Calculated properties

r²SCAN+rVV10 run on HfSe₆Sn₂ (space group C2/m) finished: average volume per atom = 26 Å³ per atom
PET-MAD-S 1.6 (machine-learned potential) run on Cd2Pb2Sb3P (space group C2) finished: average volume per atom = 34 Å³ per atom
DFT (PBEsol) run on W2NbAl5 (space group I4/mmm) finished: average volume per atom = 15 Å³ per atom
r2SCAN meta-GGA run on Ru4Ni3 (space group I4/mmm) finished: average volume per atom = 12 Å³ per atom
r2SCAN meta-GGA run on GePdTi (space group Pnma), -0.5% strain applied along the [001] axis finished: average volume per atom = 15 Å³ per atom [lab value: unstrained GePdTi (P-62m): volume 15.52 Å³/atom (293 K, diffraction)]
EAM (force field) run on Al₂FeNi (space group P4/mmm) finished: average volume per atom = 13 Å³ per atom
HSE06 hybrid DFT run on AgAlMo₂O₈ (space group P-3m1) finished: average volume per atom = 14 Å³ per atom
r2SCAN meta-GGA run on Ca₂Ir₃Sn (space group R-3m) finished: average volume per atom = 19 Å³ per atom
HSEsol run on NbMoW4CN5 (space group Pm) finished: average volume per atom = 10 Å³ per atom
r2SCAN meta-GGA run on CGe₄Si₇ (space group P3m1), -1.5% biaxial strain parallel to (0001) finished: average volume per atom = 19 Å³ per atom
DFT (PBEsol) run on Cu4ScInAl2S4Se4 (space group C2), +2% biaxial strain in the (100) plane finished: average volume per atom = 21 Å³ per atom
PET-MAD-S 1.6 (machine-learned potential) run on Rb2PbHfSe4 (space group P-1), P-1 order finished: average volume per atom = 30 Å³ per atom
MACE-MPA-0 (machine-learned potential) run on Cu₄NiS₅ (space group I-4) finished: average volume per atom = 18 Å³ per atom
SG4 run on Mo₃V (space group Fm-3m), pressurized to 2.5 GPa finished: average volume per atom = 15 Å³ per atom
rMS-RPBEl run on Ba₄CdMg₃ (space group P4/mmm) finished: average volume per atom = 42 Å³ per atom
DFT (PBEsol) run on Ag₂Ga₂La (space group I4/mmm) finished: average volume per atom = 20 Å³ per atom